trigonal Ta3NbVN5 [P3m1, trigonal] | LDA (remark: doubtful: it includes the strain energy of another functional's geometry) | formation energy per atom: -1.8 eV/atom
monoclinic AlGa2AsO7 [Cm, monoclinic] | SevenNet-0 (machine-learned potential) | compression modulus: 143 GPa
WAu4 [R-3m] | HSE06 | density of states within about 0.2 eV of the Fermi energy: 0.433 states/eV per atom | single-crystal elastic constant C11: 212.4 GPa | single-crystal elastic constant C12: 235.4 GPa | single-crystal elastic constant C13: 121.5 GPa | single-crystal elastic constant C33: 247.7 GPa | single-crystal elastic constant C44: 29.12 GPa
trigonal Ga2Al4AsSb5 [P3m1, trigonal] | r2SCAN | mh* (harmonic average over directions): 0.151 m_0
wurtzite AlSb | LDA | atomic volume: 28 Å^3/atom [measured: AlSb (F-43m): volume 28.86 Å³/atom (diffraction)]
In2Al3As3P2 [R3m], +1% biaxial strain in the (0001) plane, other dimensions held | PBEsol | strain-induced change in total energy: 2.492 meV atom⁻¹ | average in-plane normal stress (+ tensile, − compressive): 1.641 GPa
CsRbAl2S4 [C2] | MS0 | atomic volume: 31 Å^3/atom
trigonal Ga2AlPAs2 [P3m1, trigonal] | r2SCAN (remark: without LO-TO splitting) | maximum zone-center phonon frequency (no LO-TO splitting): 416 1/cm
MgZn4S5 [R-3m] | GW (G0W0@r2SCAN) | theoretical min. direct gap: 1.581 eV
rhombohedral MgAl2HfO6 [R3, rhombohedral] | r2SCAN | ε(0): 13
rhombohedral Sc6TeO12 [R-3, rhombohedral] | PBEsol | theoretical E_gap: 3.5 eV
Ba2SnMnO6 [Fm-3m] | PBEsol+U (remark: not the ground state) | max. atomic spin moment ms: 3.103 μ_B
orthorhombic Fe2Co2NiPt3 [Fmmm, orthorhombic] | MVS | theoretical E_gap: 0.0 eV
trigonal SrBi2O6 [P-31m, trigonal], external pressure of 3 GPa | PBEsol (remark: without LO-TO splitting) | maximum zone-center phonon frequency (no LO-TO splitting): 578 1/cm
triclinic AlClIBr [P1, triclinic] | rVV10 | maximum phonon frequency at Γ (simulation cell): 355.3 1/cm | ΔH_mix relative to AlClBr2 (P1) and AlClI2 (P1): 6.956 meV atom⁻¹
SrZnIn [C2/m] | r2SCAN+SOC | density of states within about 0.4 eV of the Fermi energy: 0.469 states/eV per atom
trigonal WNbAl10 [P312, trigonal] | PBEsol | single-crystal elastic constant C33: 262.6 GPa | single-crystal elastic constant C44: 97.85 GPa | polycrystalline Poisson's ratio ν (Hill average): 0.204 | polycrystalline longitudinal sound velocity: 7.075 km s⁻¹ | transverse acoustic velocity vT in polycrystalline form: 4.316 km s⁻¹ | ΘD (elastic): 568.4 K
monoclinic Pb2Zn2SeSTe2 [Pm, monoclinic] | r2SCAN | formation energy per atom: -0.6 eV/atom
Ga2Al3P3As2 [Imm2], at 3 GPa | PBEsol | minimum optical phonon frequency ω_min at the Γ point (imaginary modes negative): 75.67 1/cm | mean high-frequency relative permittivity: 9.630 | static refractive index n(0) averaged over directions: 3.103
tetragonal SrMg2In2 [I4/mmm, tetragonal] | PBEsol | minimum optical phonon frequency ω_min at the Γ point (imaginary modes negative): 59.22 1/cm
tetragonal CsBa2F5 [I4/mmm, tetragonal] | PBEsol (remark: doubtful: two programs disagree under PBEsol) | mh* (harmonic average over directions): 1.417 m_0
orthorhombic MgPd5 [Cmmm, orthorhombic], (001)-plane biaxial strain: +1.2% | EAM (force field) | strain-induced change in total energy: 1.052 meV atom⁻¹ | average in-plane normal stress (+ tensile, − compressive): 0.851 GPa
orthorhombic Zr3Ta2Al [Cmmm, orthorhombic] | r2SCAN | atomic volume: 20 Å^3/atom
monoclinic BeZn3Te3S [Cm, monoclinic] | BLYP | mh* (harmonic average over directions): 0.270 m_0
PtRhSi [F-43m] | HSE06 | atomic volume: 15 Å^3/atom
L12 TaAl3 | HSE06 | minimum optical phonon frequency ω_min at the Γ point (imaginary modes negative): 198.2 1/cm
MoO3-II, uniaxial strain ε = -1.5% along [001] | mBJ | theoretical E_gap: 2.7 eV [measured: unstrained MoO3 (α): band gap 3.0 eV (approximate, reported values vary from 2.7 to 3.2 eV)]
monoclinic Pb2SnSeS2 [C2/c, monoclinic] | PBEsol | atomic volume: 26 Å^3/atom
orthorhombic Zn3SeTe2 [Imm2, orthorhombic] | PET-OMAD-S+D3(BJ) (machine-learned potential) | atomic volume: 25 Å^3/atom
trigonal Hf2ZrS4Te2 [P3m1, trigonal], external pressure of 1 GPa | SCAN+rVV10 | density of states within about 0.2 eV of the Fermi energy: 0.233 states/eV per atom
half-Heusler TiPtGe [F-43m], -3% biaxial strain in the (110) plane | PBEsol | minimum optical phonon frequency ω_min at the Γ point (imaginary modes negative): 199.8 1/cm | mean high-frequency relative permittivity: 19.01 | static refractive index n(0) averaged over directions: 4.360
BaMgCu2 [R-3m] | LDA | atomic volume: 23 Å^3/atom